formula, case, method, energy above the Pourbaix hull at pH = 0 and E = 0.8 V [eV per atom], atomic fraction lost to dissolution or gas evolution at pH 0 and 0.8 V (excluding O and H) [%], "V(O-containing solid products)/V(parent) at pH 0, E = 0.8 V"
β-RhBi2, pH: 0, "a Pourbaix diagram (r2SCAN+rVV10, with tabulated energies of ions and oxides)", 1.13, 67, 0.4